With PET-MAD-S 1.6 (machine-learned potential), we obtain for silver thiophosphate (Pmn2_1) (under biaxial strain of +0.5% in the (100) plane) an energy relative to the unstrained structure of 0.277 meV per atom and an average in-plane stress (tensile positive) of 0.410 GPa.
Calculations on Hf2TaC2N (I4mm) with AM05 (remark: doubtful: it includes the strain energy of another functional's geometry) yield an enthalpy of formation of -1.19 eV per atom.
Measurements on unstrained Bi2SeO5 (Aem2) find a volume of 15.91 Å³/atom (293 K, diffraction). Calculations on alpha-Bi2SeO5 (Aem2) (under biaxial strain of -0.8% in the (100) plane) with r2SCAN+D3(BJ) yield a volume per atom of 15.7 Å3/atom.
With LAK, we obtain for ordered ZrSe0.25S0.75 (I4mm) (remark: doubtful: it includes the strain energy of another functional's geometry) an enthalpy of formation of -1.49 eV per atom.
Measurements on TiO2 (P42/mnm) find a highest zone-centre phonon of 826 cm⁻¹ (rutile, Raman-active B2g mode). With r²SCAN, we obtain for rutile titanium dioxide (P4_2/mnm) (remark: without LO-TO splitting) a highest Γ-point phonon frequency of 812 cm^-1.
With MVS, we obtain for W2MoCr (Fm-3m) a density of electronic states g(E) within roughly 0.2 eV on either side of the Fermi level of 0.430 states/eV per atom and an average vF of 4.359 10⁵ m/s.
With LDA, we obtain for MgLaRhGe2 (I-4m2) an enthalpy of formation of -0.76 eV per atom.
Calculations on SrMgPdGe2 (I-4m2) with WC yield a density of electronic states g(E) within roughly 0.2 eV on either side of the Fermi level of 0.343 states/eV per atom.
With PBEsol+DMFT, we obtain for Ta2ZrTiN4 (P3m1) a max. long-lived d moment (PM state) of 0.117 μ_B, a max. d-shell μ_inst of 1.403 μ_B and a m*/m_band of 1.091.
Calculations on Zr3Se4Te2 (P-3m1) with r2SCAN-L yield a density of electronic states g(E) within roughly 0.2 eV on either side of the Fermi level of 0.156 states/eV per atom.
With PBEsol, we obtain for SrAgIn (Imm2) a density of electronic states g(E) within roughly 0.2 eV on either side of the Fermi level of 0.544 states/eV per atom, a Voigt–Reuss–Hill shear modulus of 20.62 GPa, a modulus of elasticity (Hill average) of 53.93 GPa, a directionally averaged bare plasma frequency of 3.446 eV, a directionally averaged resistivity–mean free path product of 23.08 10⁻¹⁶ Ω m² and a Poisson's ratio (Voigt–Reuss–Hill average) of 0.308.
Calculations on In3GaP3As (Amm2) (under biaxial strain of +1% in the (001) plane) with SevenNet-0 (machine-learned potential) yield a volume per atom of 25.9 Å3/atom.